* GeSi3 (Fmm2): GFN1-xTB (tight binding) cell volume per atom 23.7 Å³/atom
* Ir2TlPb2 (P-3m1), +2.4% uniaxial deformation along [0001]: PBEsol cell volume per atom 21.4 Å³/atom
* TiTaC2 (P2/m), -0.75% uniaxial deformation along [001]: r²SCAN cell volume per atom 10.6 Å³/atom
* HfZrTaN3 (P3m1): r²SCAN cell volume per atom 11.4 Å³/atom
* BaCuF4 (Cmc2_1): MACE-MPA-0+D3(BJ) (machine-learned potential) cell volume per atom 14.9 Å³/atom [expt.: volume 14.46 Å³/atom (diffraction)]
* ZnWO4 (I4_1/a): rVV10 cell volume per atom 11.7 Å³/atom [expt.: ZnWO4 (P2/c): volume 11.03 Å³/atom (diffraction)]
* SnSiO4 (C2/m): MACE-MPA-0 (machine-learned potential) cell volume per atom 20.6 Å³/atom
* TaTiNb2Cu4 (P4mm), pressure: 16 GPa: SevenNet-l3i5 (machine-learned potential) cell volume per atom 13.9 Å³/atom
* RbCr2O6 (Fd-3m): LDA cell volume per atom 12.3 Å³/atom
* A15 V3Al: PBE cell volume per atom 13.9 Å³/atom
* Ge3Si3N8 (C2), -1% uniaxial deformation along [001]: PET-OMAD-S (machine-learned potential) cell volume per atom 10.4 Å³/atom
* HInO2 (Pmn21), -1.5% uniaxial strain along [001]: PET-OMat-S (machine-learned potential) cell volume per atom 10.4 Å³/atom [expt.: unstrained HInO2 (Pmn21): volume 9.80 Å³/atom (diffraction)]